Simulation summary

BaSi₂ [P6/mmm, #191] (+0.5% uniaxial strain parallel to [11-20]) was studied in HSE06, where its volume equals 25 Å³ per atom. In the lab, unstrained BaSi2 (P6/mmm) shows a volume of 26.87 Å³/atom (diffraction).

CsLiCdSe2 [I-4m2] was studied in RS-DDH, where its calculated E_g equals 2.9 eV.